Simulation summary

## InMgPt2 in No. 139, +3% biaxial strain in the (001) plane
SevenNet-l3i5 (machine-learned potential) results
energy relative to the unstrained cell: 10.67 meV/atom
mean in-plane stress, positive in tension: 2.967 GPa

## Nb2Ge in P-62m
PET-OMAD-S (machine-learned potential) results
bulk modulus: 174 GPa

## BInNbTi2 in No. 123, on the lattice of HfTi2InB
AM05 results
density of states within about 0.2 eV of the Fermi level: 0.796 states/eV per atom

## BCr in No. 62
r2SCAN results
remark: without LO-TO splitting
highest zone-center phonon: 829 cm-1

## O6OsRb2Sr in No. 225
SevenNet-l3i5+D3(BJ) (machine-learned potential) results
longitudinal speed of sound in a polycrystal: 4.639 km/s
transverse speed of sound in a polycrystal: 2.533 km/s
elastic Debye temperature: 330.2 K

## Nb2GaAl3 in R-3m, at 9 GPa
MACE-MPA-0 (machine-learned potential) results
remark: without LO-TO splitting
highest zone-center phonon: 585 cm-1

## AlZr3 in No. 187, on the lattice of MgZr3
HISS+SOC results
density of states within about 0.2 eV of the Fermi level: 0.697 states/eV per atom
mean Fermi velocity: 3.823 10⁵ m/s

## B11 AuTi, +2.25% shear strain between [110] and [001]
PET-OMat-S (machine-learned potential) results
remark: without LO-TO splitting
highest zone-center phonon: 278 cm-1

## Sc2InAlN4 in Pm, +2% uniaxial strain along [010], other dimensions held
HSE06 results
calculated band gap: 2.76 eV

## As2Ca2O7 in No. 12, on the lattice of Ca2Ta2O7
PBEsol results
remark: without LO-TO splitting
highest zone-center phonon: 881 cm-1

## rock-salt MgSe in Fm-3m, +5.4% shear strain between [110] and [001]
HSE06 results
remark: without LO-TO splitting
highest zone-center phonon: 182 cm-1

## Ga3S2SeTe3Tl3 in No. 1
LDA results
volume: 26.6 Å³/atom

## CuLaPt2Zn2 in No. 66
rev-vdW-DF2 results
remark: doubtful: it includes the strain energy of another functional's geometry
formation energy: -0.65 eV/atom

## In4SSe3Te2 in No. 160
r²SCAN+D3(BJ) results
volume: 26.7 Å³/atom

## HfNb2 in No. 63
r2SCAN results
remark: without LO-TO splitting
highest zone-center phonon: 208 cm-1

## AgInSe2 in No. 166, +0.75% uniaxial strain along [1-100]
PET-OMAD-S (machine-learned potential) results
lowest optical phonon at the zone centre (negative if imaginary): 61.37 cm⁻¹

## LaSc2Zn in P4mm
PBEsol results
resistivity times mean free path, ρλ (mean over directions): 15.99 10⁻¹⁶ Ω m²
resistivity times mean free path, ρλ (in the basal plane): 13.49 10⁻¹⁶ Ω m²
resistivity times mean free path, ρλ (along c): 25.38 10⁻¹⁶ Ω m²
Poisson's ratio (Hill average): 0.288
longitudinal speed of sound in a polycrystal: 4.137 km/s
transverse speed of sound in a polycrystal: 2.258 km/s

## AgGaMg2Se4 in No. 121, +3.38% shear strain between [100] and [001]
r2SCAN results
energy relative to the unstrained cell: 2.255 meV/atom
shear stress: 0.836 GPa

## BCl2CsO3Zn2 in No. 155, -1% biaxial strain in the (0001) plane
r2SCAN results
remark: without LO-TO splitting
highest zone-center phonon: 1272 cm-1

## ScBiSb2Se2Te4 in Pm
DD-RSH-CAM results
calculated band gap: 0.92 eV

## Cu2GeS2Se2Sr in No. 5
r²SCAN+rVV10 results
hole mass (harmonic mean over directions): 1.106 m_e

## Ca4NSbTe in No. 63
r2SCAN results
formation energy: -1.45 eV/atom

## Sn2Te3 in P-3m1
r²SCAN+rVV10 results
formation energy: -0.24 eV/atom

## h-BN in No. 194, -1.2% biaxial strain in the (0001) plane
rev-vdW-DF2 results
volume: 8.7 Å³/atom
measured: unstrained BN (P63/mmc): volume = 9.04 Å³/atom (diffraction)

## RbCrF6 in R-3, -1.2% biaxial strain in the (0001) plane
PBEsol results
volume: 15.1 Å³/atom

## CV2 in No. 164, +1% uniaxial strain along [0001]
HSE12 results
lowest optical phonon at the zone centre (negative if imaginary): 191.3 cm⁻¹

## AsIn3N2 in No. 186
PBEsol results
remark: without LO-TO splitting
highest zone-center phonon: 514 cm-1

## CaSeSrTe in No. 160
SCAN results
calculated smallest direct gap: 2.830 eV

## CaMgSi in No. 129
r2SCAN results
volume: 23.3 Å³/atom
measured: CaMgSi (Pnma): volume = 22.68 Å³/atom (100 K, diffraction)

## Al3AsGaP2Sb in No. 25
PBEsol results
remark: doubtful
mean electronic relative permittivity: 10.54
long-wavelength refractive index (mean over directions): 3.247

## AsKNaRb in No. 186
LDA results
formation energy: -0.48 eV/atom

## CdCu2Ti6 in No. 69
PBEsol results
volume: 15.8 Å³/atom